DFT results

PBEsol predicts that Gd₃RuO₇ (space group Cmcm, No. 63) (-2.25% (010) biaxial strain, out-of-plane dimension fixed) has a mean nearest-neighbour (NN) spacing of 2.058 Å, a d_min(O–first shell) of 1.924 Å and a longest center-to-vertex distance in the O coordination polyhedron of 2.273 Å.
PBEsol+SOC gives FeNi₇B₄ (space group Cmm2, No. 35) (shear strain of +3% between the [001] and [010] directions) a net spin moment of 0.15 μB/atom.
HSE06 gives CaFeOSe (space group P21) a highest spin magnetic moment among all atomic sites of 3.534 μ_B. In the lab, CaFeOSe (Cmc21) shows an ordered moment of 3.52 μB (for Fe, 5 K, powder neutron diffraction).
PBEsol gives CsCl-type ZnZr an electronic DOS in a window of about ±0.2 eV centered on the Fermi energy of 0.280 states/eV per atom and a Fermi velocity averaged over the Fermi surface of 3.325 10⁵ m/s.
SOGGA11 predicts that VCu₃ (space group Fm3̄m, No. 225) has an electronic DOS in a window of about ±0.2 eV centered on the Fermi energy of 0.647 states/eV per atom and a Fermi velocity averaged over the Fermi surface of 2.500 10⁵ m/s.
r2SCAN predicts that Cu2SnSiP4 (space group Ama2) has a volume per atom of 19.3 Å³ per atom.
PBEsol predicts that Zn₆TeS₅ (space group P31m, No. 157) has a heat of formation of -0.72 eV/atom.
SOGGA11 gives YHfTaO6 (space group P-31c) a heat of formation of -3.04 eV/atom.
GFN1-xTB (tight binding) predicts that Al₃P₂As (space group C2/m, No. 12) (C2/m ordered phase) has an energy difference ΔE with respect to the Immm ordered configuration of 3.461 meV per atom.
MACE-MPA-0 (machine-learned potential) predicts that La₁₂AlSn₃ (space group P4/mmm, No. 123) has an elastic constant C44 of 30.95 GPa, a Poisson's ratio from the Hill-averaged bulk and shear moduli of 0.244, a longitudinal acoustic velocity (polycrystalline average) of 3.219 km s⁻¹, a transverse sound velocity v_t of the polycrystalline aggregate of 1.873 km s⁻¹ and a Debye temperature Θ_D from the average sound velocity of 195.2 K.
LDA+SOC predicts that Bi2RuFeO6 (space group P4/mmm) has a net spin moment of 0.53 μB/atom.
MACE-MPA-0+D3(BJ) (machine-learned potential) predicts that BaP₂HfO₆ (space group R3̄m, No. 166) (cell parameters taken from BaB₂HfO₆) has a Poisson's ratio from the Hill-averaged bulk and shear moduli of 0.369, a longitudinal acoustic velocity (polycrystalline average) of 4.690 km s⁻¹, a transverse sound velocity v_t of the polycrystalline aggregate of 2.134 km s⁻¹ and a Debye temperature Θ_D from the average sound velocity of 303.8 K.
MACE-MPA-0 (machine-learned potential) predicts that La₂CuAu₃Sn₄ (space group P4̄m2, No. 115) (-1.6% equibiaxial strain in (110)) has a volume per atom of 24.1 Å³ per atom.
SevenNet-0 (machine-learned potential) predicts that LaPtIn4Ga2 (space group P4/mmm) has an elastic constant C44 of 9.96 GPa, a Poisson's ratio from the Hill-averaged bulk and shear moduli of 0.420, a longitudinal acoustic velocity (polycrystalline average) of 3.154 km s⁻¹, a transverse sound velocity v_t of the polycrystalline aggregate of 1.171 km s⁻¹ and a Debye temperature Θ_D from the average sound velocity of 138.1 K.
HSE06 predicts that Cu2GeSSe2 (space group Cmc21) has a longest center-to-vertex distance in the Cu coordination polyhedron of 2.469 Å.
optPBE-vdW predicts that C₄H₈I₄Sn (space group P4̄2₁c, No. 114) (+1.5% equibiaxial strain in (110)) has a volume per atom of 20.0 Å³ per atom. As measured, unstrained C4H8I4Sn (P-421c) has a volume of 19.25 Å³/atom (298 K, diffraction).
PBEsol predicts that Hf₂Ir₂CoNiAl₂ (space group P4̄m2, No. 115) (uniaxially strained by -1% along [100]) has a calculated band-gap energy of 0.00 eV.
vdW-DF3-opt2 predicts that cubic Pt₃Al (-1.6% equibiaxial strain in (110)) has a volume per atom of 14.6 Å³ per atom.
PBEsol gives Ir₄In₃Sn₃ (space group P2/m, No. 10) a Debye temperature Θ_D from the average sound velocity of 252.7 K.
PET-MAD-S 1.6+D3(BJ) (machine-learned potential) gives CdZn₃Se₃Te (space group Ima2, No. 46) a Voigt–Reuss–Hill shear modulus of 23.71 GPa, a VRH-averaged elastic modulus E of 62.23 GPa, a max. Γ phonon freq. (computed cell) of 215.0 1/cm, an energy difference ΔE with respect to the R3m ordered configuration of 3.633 meV per atom, a Poisson's ratio from the Hill-averaged bulk and shear moduli of 0.312 and a longitudinal acoustic velocity (polycrystalline average) of 3.954 km s⁻¹.
r2SCAN gives Li10Zn4O9 (space group P42/nmc) a hole effective mass (harmonic mean over directions) of 2.063 m_0.
PBEsol gives TaAu5 (space group Cmmm) a bulk modulus K of 185 GPa.
r2SCAN predicts that La4PdAg3 (space group Pmm2) (-1.5% biaxial strain in the (001) plane) has a volume per atom of 27.8 Å³ per atom.
r2SCAN gives L21 MnCo₂Sn a volume per atom of 13.2 Å³ per atom. Experiment gives it a volume of 13.57 Å³/atom (diffraction).
r2SCAN predicts that WNb6 (space group C2/m) has a density ρ of 9.980 g cm⁻³, a mean nearest-neighbour (NN) spacing of 2.804 Å, a unit cell dimension a of 18.83 Å, a lattice parameter b of 4.621 Å, a c-axis lattice parameter of 2.850 Å and a lattice angle β of the conventional cell of 95.85 degrees.
PET-OMat-S (machine-learned potential) gives NaNbS₂ (space group P6̄m2, No. 187) a volume per atom of 18.3 Å³ per atom. When NaNbS2 (P63/mmc) is measured, the volume is 17.81 Å³/atom (diffraction).
LDA predicts that RbKCdO₂ (space group I4mm, No. 107) (+1.5% equibiaxial strain in (001)) has a hole effective mass (harmonic mean over directions) of 2.195 m_0.
GAM predicts that Zr₂IrNi (space group Amm2, No. 38) (remark: doubtful: it relaxed to a cell whose proportions differ from the given one's by over 8%) has a heat of formation of -0.44 eV/atom.
PET-OMAD-S (machine-learned potential) gives Nb2WMo4 (space group Fmm2) a heat of formation of -0.03 eV/atom.
PBEsol predicts that HfTiAu2 (space group C2/m) (+2.4% uniaxial strain along [100]) has an electronic DOS in a window of about ±0.2 eV centered on the Fermi energy of 0.761 states/eV per atom, a spin polarization near the Fermi level of 21.35 %, a highest spin magnetic moment among all atomic sites of 0.905 μ_B, a total energy per atom referenced to zero strain of 2.026 meV per atom and a stress along the uniaxial loading direction (positive for tension) of 1.629 GPa.
B3LYP gives GaNbO4 (space group P2/c) a calculated band-gap energy of 4.98 eV.
GAM gives LaAgSeTe (space group R3̄m, No. 166) a hole effective mass (harmonic mean over directions) of 0.737 m_0.